Computed values

Cu12Ga3Ge (space group Fmm2) was studied in r²SCAN, where its V/N equals 12.2 Å^3/atom.
Within HSE, orthorhombic CoNb2TiHf3Sb2 (space group Amm2) is found to have a V/N of 18.9 Å^3/atom.
Within r²SCAN, tetragonal In2AuZr (space group P4/mmm) is found to have a V/N of 20.6 Å^3/atom.
trigonal BiSnAuNi (space group P3m1) was studied in r²SCAN, where its V/N equals 21.0 Å^3/atom.
Within PET-MAD-S 1.6 (machine-learned potential), monoclinic Cd2RbCsSb2 (space group C2/m) is found to have a V/N of 38.9 Å^3/atom.
Hf3Ti3CoSb2 (space group P-62m) was studied in OFR2, where its V/N equals 18.6 Å^3/atom.
Within r²SCAN, t-HfO2 is found to have a V/N of 10.9 Å^3/atom. Experiment gives HfO2 (P21/c) a volume of 11.53 Å³/atom (diffraction).
tetragonal Al2Rh3Fe (space group P4/mmm) was studied in MACE-MPA-0 (machine-learned potential), where its V/N equals 13.6 Å^3/atom.
Within EAM (force field), rhombohedral Cu4Ni3Co (space group R3m) is found to have a V/N of 11.4 Å^3/atom.
tetragonal Cu2UGe2 (space group I4/mmm) was studied in GGA-PBEsol, where its V/N equals 16.2 Å^3/atom.
Within GGA-PBEsol, monoclinic CuNi2Ru2Fe (space group C2) (remark: not the ground state) is found to have a V/N of 11.6 Å^3/atom.
Within HSE, HgZnS2 (space group Cm) is found to have a V/N of 22.7 Å^3/atom.
Within r²SCAN, tetragonal Zn2Cd3SeTe4 (space group I-4m2) is found to have a V/N of 31.1 Å^3/atom.
tetragonal PtBaGe3 (space group I4mm) was studied in r²SCAN, where its V/N equals 21.7 Å^3/atom. Measurements on it find a volume of 21.31 Å³/atom (293 K, diffraction).
rhombohedral LuLiS2 (space group R-3m) was studied in GGA-PBEsol, where its V/N equals 18.7 Å^3/atom.
Within GGA-PBEsol, orthorhombic GaSc2YO (space group Cmcm) is found to have a V/N of 17.5 Å^3/atom.
Within GGA-PBEsol, monoclinic Pd5NiCo2 (space group P2/m) is found to have a V/N of 13.2 Å^3/atom.
monoclinic TeOS (space group P21/m) was studied in HSE06+D3, where its V/N equals 19.5 Å^3/atom.
Within rSCAN, trigonal AlSiO3 (space group P-31m) is found to have a V/N of 10.8 Å^3/atom.
rhombohedral CrGaInScO6 (space group R3) was studied in PET-OMat-S (machine-learned potential), where its V/N equals 11.4 Å^3/atom.
Within GGA-PBEsol, tetragonal PtV2 (space group I4/mmm) is found to have a V/N of 13.7 Å^3/atom.
La5PAs4 (space group Immm) was studied in r2SCAN+D3(BJ)-ATM, where its V/N equals 29.1 Å^3/atom.
hexagonal InAgTi (space group P63/mmc) was studied in r²SCAN, where its V/N equals 18.6 Å^3/atom.
Within r2SCAN+D3(BJ), monoclinic Mo2NbSe4Te2 (space group Cm) is found to have a V/N of 22.7 Å^3/atom.